## hexagonal Ti2P4Te (P-6m2)
DFT-LDA results
remark: doubtful: it includes the strain energy of another functional's geometry
energy of formation: 0.07 eV/atom

## monoclinic GeSi2O6 (C2), [001] axis strained uniaxially by -1%
DFT (PBE) results
lattice constant a: 8.833 Å
lattice constant b: 5.007 Å
lattice constant c: 5.517 Å
density: 3.060 g/cm³
mean distance to the nearest neighbour: 1.644 Å
shortest distance from Ge to its first shell of neighbours: 1.754 Å

## Zr4Co2In5 (P2/m), +3% biaxial strain in the (001) plane
PET-OMAD-S (machine-learned potential) results
volume: 20.5 Å³/atom

## orthorhombic LuIn2N3 (Immm)
DFT (PBE) results
volume: 13.3 Å³/atom

## rhombohedral Co3PdSi4 (R3), under 4 GPa pressure
DFT (PBEsol) results
lattice constant a: 6.287 Å
lattice constant c: 7.832 Å
density: 7.350 g/cm³
mean distance to the nearest neighbour: 2.321 Å
shortest distance from Co to its first shell of neighbours: 2.309 Å
longest distance from Co to its first shell of neighbours: 2.775 Å

## tetragonal TiTaNb5N7 (I4mm), under 8 GPa pressure
r2SCAN+rVV10 results
density of states within about 0.4 eV of the Fermi level: 0.405 states/eV per atom

## monoclinic Ge3Si3N8 (Pm), under biaxial strain of -1.5% in the (001) plane
SCAN results
mean electron mass: 0.37 m_e

## Ga2Pb (Fd-3m)
PET-OMat-S (machine-learned potential) results
volume: 23.9 Å³/atom

## hexagonal HfTaN2 (P-6m2), under 6 GPa pressure
SevenNet-0 (machine-learned potential) results
remark: without LO-TO splitting
top optical phonon: 658 cm-1

## orthorhombic BC2N (Pmm2), under biaxial strain of -2.25% in the (100) plane
DFT (PBE) results
longest distance from C to its first shell of neighbours: 1.558 Å
strain normal to the (100) plane: 0.426 %

## In3PAsSb (Imm2)
rev-vdW-DF2 results
volume: 30.7 Å³/atom

## Si7Ge (P-43m)
PET-MAD-S 1.6 (machine-learned potential) results
bulk modulus: 85 GPa

## tetragonal RuPt4 (I4/mmm), under biaxial strain of -0.75% in the (001) plane
DFT (PBE) results
volume: 15.1 Å³/atom

## CuPt-ordered In2PAs, under biaxial strain of -2% in the (0001) plane
DFT (PBEsol) results
strain normal to the (0001) plane: 1.249 %

## rhombohedral CdHgZn3S5 (R3m), under biaxial strain of -1.5% in the (11-20) plane
DFT-LDA results
mean electron mass: 0.11 m_e

## trigonal MoNbN2 (P3m1)
MACE-MPA-0 (machine-learned potential) results
volume: 12.5 Å³/atom

## orthorhombic Li2YTe2F (Cmmm)
DFT (PBEsol) results
volume: 26.1 Å³/atom

## HfNiSi4 (P2/c)
MACE-MPA-0 (machine-learned potential) results
remark: without LO-TO splitting
top optical phonon: 360 cm-1

## cubic LaFe4Sb12 (Im-3)
DFT (PBEsol) results
volume: 21.9 Å³/atom

## hexagonal Mo2TiN3 (P-6m2)
DFT (PBEsol) results
density: 8.013 g/cm³
mean distance to the nearest neighbour: 2.139 Å
lattice constant a: 2.846 Å
lattice constant c: 8.326 Å
mean distance from the Ti site to its 6 nearest neighbours: 2.164 Å

## hexagonal LuGdNi8B2 (P6/mmm)
PBE+U results
net moment: 0.59 μB/atom

## BiRu2AsO6 (R3), at 3 GPa
PBEsol0 results
calculated band gap: 0.00 eV

## R-phase bismuth iron oxide, under 5 GPa pressure
LDA+U results
remark: doubtful
hole mass (harmonic mean over directions): 1.750 m_e

## Heusler Ni2MnSn
DFT-LDA results
volume: 12.8 Å³/atom
observed: volume = 13.91 Å³/atom (diffraction)

## h-gallium monotelluride
DFT-LDA results
remark: doubtful
elastic constant C44: 11.15 GPa
Poisson's ratio (Hill average): 0.242

## monoclinic VMn3P4O16 (Pm)
PBE+U results
energy of formation: -2.50 eV/atom

## trigonal InGaN2 (P3m1), P3m1 site ordering, fraction of unlike pairs = 12%
MACE-MPA-0+D3(BJ) (machine-learned potential) results
energy relative to the P3m1 order with 25% unlike pairs: 5.151 meV/atom

## orthorhombic Ru3CoNi8 (Pmmm)
DFT (PBE) results
remark: doubtful: it includes the strain energy of another functional's geometry
energy of formation: 0.17 eV/atom

## cubic AgCu2Sb (F-43m)
PET-MAD-S 1.6 (machine-learned potential) results
volume: 16.6 Å³/atom

## rhombohedral Lu4Ti3O12 (R-3), under biaxial strain of -3% in the (0001) plane
r2SCAN meta-GGA results
strain normal to the (0001) plane: 3.837 %

## Pd2GeSi (Pmn21)
SevenNet-l3i5 (machine-learned potential) results
energy of formation: -0.50 eV/atom

## rhombohedral TaSi4C4Sn (R3m)
rev-vdW-DF2 results
volume: 12.8 Å³/atom